- willemite-II silicon nitride [I-43d], -2% uniaxial strain parallel to [111]: GFN1-xTB (tight binding) (remark: without LO-TO splitting) top optical phonon 770 cm⁻¹ [experiment: unstrained Si3N4 (P63/m): highest zone-centre phonon = 1047 cm⁻¹ (Raman)]
- BaAl4 [I4/mmm], pressure: 4 GPa: optB86b-vdW volume 22 Å³ per atom
- Hg2MgSTe2 [Imm2], -1% uniaxial strain parallel to [100]: DFT-PBEsol (remark: without LO-TO splitting) top optical phonon 327 cm⁻¹
- antifluorite sodium sulphide [Fm-3m], under biaxial strain of +1% in the (001) plane: PBE+D3(BJ) volume 23 Å³ per atom [experiment: unstrained Na2S (Fm-3m): volume = 23.39 Å³/atom (diffraction)]
- Al2B3N3P2 [Cm], pressure: 15 GPa: DFT (LDA) mean electron mass 0.45 electron masses
- HfZrTiN3 [P3m1], under biaxial strain of -1.5% in the (0001) plane: DFT-PBE volume 11 Å³ per atom
- VNiSn [Cmcm]: DFT-PBE lattice constant a 4.416 Å, lattice constant b 7.617 Å, lattice constant c 5.469 Å
- VGa3 [Pm-3n], at 20 GPa: WC (remark: not the ground state) net moment 0.1 μB per atom
- Cd3Cu3P4 [P-42m], pressure: 2 GPa: PET-OMAD-S (machine-learned potential) volume 18 Å³ per atom
- YRu2P2 [I4/mmm]: PET-OMat-S (machine-learned potential) (remark: without LO-TO splitting) top optical phonon 410 cm⁻¹
- Sn4C3Ge [P-4m2]: DFT-r2SCAN (remark: doubtful: it includes the strain energy of another functional's geometry) energy of formation 0.7 eV per atom
- scandium mononitride (ScN) [Fm-3m], lattice fixed to that of InN: DFT-PBE Poisson's ratio (Hill average) 0.153, longitudinal speed of sound in a polycrystal 8.221 km/s, transverse speed of sound in a polycrystal 5.261 km/s, elastic Debye temperature 731.1 K [experiment: unstrained ScN (Fm-3m): Debye temperature = 721 K]
- GeSi9C4 [Cm]: PET-MAD-S 1.6 (machine-learned potential) volume 14 Å³ per atom
- ZrPtGe [F-43m]: DFT-PBEsol bulk modulus 157 GPa
- LiBaBi [P-62m], -1% uniaxial strain along [0001]: DFT-PBE lowest optical phonon at the zone centre (negative if imaginary) 44.47 cm⁻¹
- rock-salt sodium iodide: GW (G₀W₀@LDA) calculated smallest direct gap 5.671 eV [experiment: band gap = 5.86 eV]
- hafnium diselenide (HfSe2), nanosheet: optB88-vdW ionization potential 5.9 eV
- NaBaHfBiO6 [F-43m], -0.75% uniaxial strain parallel to [110]: DFT-r2SCAN volume 14 Å³ per atom
- rock-salt magnesia, -0.8% uniaxial strain parallel to [111]: PBE0@PBE calculated smallest direct gap 7.592 eV [experiment: unstrained MgO (rocksalt, Fm-3m): band gap = 7.5 eV (approximate value)]
- wurtzite gallium(III) nitride: AM05 shear modulus (Hill average) 107.2 GPa, Young's modulus (Hill average) 269.1 GPa, elastic constant C11 338.9 GPa, elastic constant C12 122.8 GPa, elastic constant C13 88.59 GPa [experiment: shear modulus = 123 GPa (isotropic average of measured elastic constants), Young's modulus = 308 GPa (single crystal), C11 = 390 GPa (298 K), C12 = 145 GPa (wurtzite, single crystal, bulk), C13 = 106 GPa (wurtzite, single crystal, bulk)]
- GeSiO4 [Cmmm]: PBE+D3(BJ) volume 9 Å³ per atom
- InGaAl2O6 [R3], under biaxial strain of -2.4% in the (0001) plane: GW (G₀W₀@PBE) calculated band gap 5.3 eV
- NiAs-type BiPt: rSCAN volume 23 Å³ per atom [experiment: volume = 22.13 Å³/atom (diffraction)]
- InAu3O2 [Pmma]: DFT-r2SCAN volume 19 Å³ per atom